DFT results

We ran r²SCAN on wurtzite cadmium(II) oxide (+2% uniaxial strain along [11-20]) and found that its strain energy per atom is 0.839 meV/atom and its uniaxial stress σ (positive in tension) is 0.776 GPa.

We ran GGA-PBEsol on tetragonal RbO4Cl (P4_2/nmc, #137) and found that its CBM effective mass is 0.59 m_e.

When tetragonal Sr2RhCdN (P4/mmm, #123) (on the lattice of Sr2RhZnN) is calculated with GGA-PBEsol, the ⟨d_NN⟩ is 2.472 Å and the mean bond length between the Cd site and its 8 nearest neighbours is 3.263 Å.

When Fe2Rh2Pd3 (R3m) is calculated with MACE-MPA-0 (machine-learned potential) (remark: without LO-TO splitting), the ω_max(Γ) is 260 cm⁻¹.

We ran HSE on trigonal MgZn5Se2Te4 (P3m1, #156) (-1.2% biaxial strain in the (0001) plane) and found that its a is 4.214 Å, its unit cell dimension c is 21.26 Å, its crystal density is 5.180 g/cm3, its ⟨d_NN⟩ is 2.572 Å, its distance from selenium to the closest atom in its first coordination shell is 2.468 Å and its distance from Se to its farthest first-shell neighbor is 2.543 Å.

We ran MVS on NiAs-type niobium(II) sulfide (P6_3/mmc, #194) (at 2.5 GPa) and found that its electronic density of states near the Fermi level (within about 0.2 eV) is 0.657 states/eV per atom and its mean Fermi speed is 5.350 10⁵ m/s.

When Li2TiCl6 (P-31m) is calculated with PET-OMAD-S+D3(BJ) (machine-learned potential), the elastic tensor component C44 is 7.14 GPa and the Poisson's ratio (Voigt–Reuss–Hill average) is 0.246.

We ran r2SCAN+D3(BJ) on Ti2I5Br (Amm2) (+1% biaxial strain in the (001) plane) and found that its strain energy per atom is 0.765 meV/atom and its ⟨σ_∥⟩ (tension positive) is 0.421 GPa.

When monoclinic H4MnO2Cl2 (C2/m, #12) (+3% uniaxial strain along [001]) is calculated with r²SCAN (remark: not the ground state), the a is 7.278 Å, the lattice constant b is 8.611 Å, the unit cell dimension c is 3.794 Å, the crystal density is 2.293 g/cm3, the ⟨d_NN⟩ is 1.376 Å and the distance from hydrogen to the closest atom in its first coordination shell is 0.977 Å. In the lab, H4MnO2Cl2 (C2/m) shows a = 7.406, b = 8.803, c = 3.688 Å (298 K, X-ray powder diffraction, on the paper's own axes). In the lab, unstrained H4MnO2Cl2 (C2/m) shows a density of 2.259 g/cm³ (298 K, X-ray diffraction).

When triclinic C16H15 (P-1, #2) (at 1 GPa) is calculated with r2SCAN+D3(BJ) (remark: without LO-TO splitting), the ω_max(Γ) is 3192 cm⁻¹.

We ran GGA-PBEsol on D019 Ti3In (-1% biaxial strain in the (0001) plane) and found that its electronic density of states near the Fermi level (within about 0.2 eV) is 0.996 states/eV per atom, its strain energy per atom is 3.688 meV/atom and its ⟨σ_∥⟩ (tension positive) is -2.496 GPa.

When Ta6MoW4Ru (Imm2) is calculated with MACE-MPA-0 (machine-learned potential) (remark: without LO-TO splitting), the ω_max(Γ) is 211 cm⁻¹.

When C4H5N2O3P (P21/c) (at 2 GPa) is calculated with rVV10, the calculated E_g^dir is 2.285 eV.

We ran r²SCAN on monoclinic fergusonite lutetium orthoniobate and found that its incompressibility is 163 GPa.

We ran SevenNet-0 (machine-learned potential) on cubic PbHfSe3 (Pm-3m, #221) and found that its Hill shear modulus is 17.21 GPa, its isotropic Young's modulus in the Voigt–Reuss–Hill (VRH) scheme is 47.99 GPa, its elastic tensor component C11 is 121.4 GPa, its elastic tensor component C12 is 52.32 GPa, its elastic tensor component C44 is 10.37 GPa and its Poisson's ratio (Voigt–Reuss–Hill average) is 0.394.

When tetragonal Co2NiSn (P4/mmm, #123) is calculated with GAM, the magnetic moment is 0.80 μ_B/atom.

When rhombohedral CsReCl6 (R-3m, #166) is calculated with PBEsol+SOC, the magnetic moment is 0.23 μ_B/atom.

We ran HSE06+D3(BJ) on monoclinic NbOBrI2 (C2/m, #12) (-0.5% biaxial strain in the (010) plane) and found that its calculated E_g is 1.42 eV.

When Mg2CdZnS4 (Cm) is calculated with rVV10 (remark: doubtful: it includes the strain energy of another functional's geometry), the formation energy is -1.19 eV atom⁻¹.

When orthorhombic BaCa4Bi2O2 (Pmm2, #25) is calculated with GGA-PBEsol, the Hill shear modulus is 23.23 GPa, the isotropic Young's modulus in the Voigt–Reuss–Hill (VRH) scheme is 60.30 GPa, the Poisson's ratio (Voigt–Reuss–Hill average) is 0.298, the speed of sound (longitudinal, polycrystalline) is 3.879 km/s and the polycrystalline shear wave velocity is 2.081 km/s.

We ran HSE on monoclinic KCN5O2 (Cc, #9) (-1.5% biaxial strain in the (001) plane, other dimensions held) and found that its calculated E_g^dir is 4.335 eV, its strain energy per atom is 1.045 meV/atom and its ⟨σ_∥⟩ (tension positive) is -0.573 GPa.

When Ga3SbN2As2 (Pm) (on the lattice of Ga3AlN2As2) is calculated with GGA-PBEsol, the electronic density of states near the Fermi level (within about 0.2 eV) is 0.244 states/eV per atom.

When rhombohedral GeBi2Te4 (R-3m, #166) (R-3m order with 20% unlike pairs) is calculated with r2SCAN+rVV10, the atomic volume is 32.7 Å³/atom.

We ran mBEEF on hexagonal Zr6FeGaSn (P-6, #174) (-1% biaxial strain in the (0001) plane) and found that its atomic volume is 20.0 Å³/atom.

We ran HSE on orthorhombic BaPtO3 (barium platinate) (Cmcm, #63) and found that its calculated E_g^dir is 2.434 eV.

We ran GGA-PBEsol on monoclinic Pd8InSn2 (C2/m, #12) and found that its crystal density is 11.35 g/cm3, its ⟨d_NN⟩ is 2.672 Å, its a is 14.31 Å, its lattice constant b is 4.085 Å, its unit cell dimension c is 6.349 Å and its cell angle beta (conventional cell) is 108.4 °.

We ran DFT-LDA on GeSc4STe6 (P-3m1) and found that its atomic volume is 25.9 Å³/atom.

When monoclinic Cu2HgGa2S5 (Cm, #8) is calculated with r²SCAN, the mean bond length between the Ga site and its 4 nearest neighbours is 2.310 Å.

We ran r²SCAN on orthorhombic SrMnNiGe2 (F222, #22) (I-4m2 order) and found that its magnetic moment is 0.68 μ_B/atom.

We ran HSE on monoclinic Mg3S2Se (Cc, #9) and found that its formation energy is -1.50 eV atom⁻¹.

We ran HSE on double perovskite Ba2CdWO6 (Fm-3m, #225) and found that its calculated E_g is 4.63 eV.

We ran DD-RSH-CAM on monoclinic Cu2ZrO3 (P2_1/m, #11) and found that its calculated E_g^dir is 3.676 eV.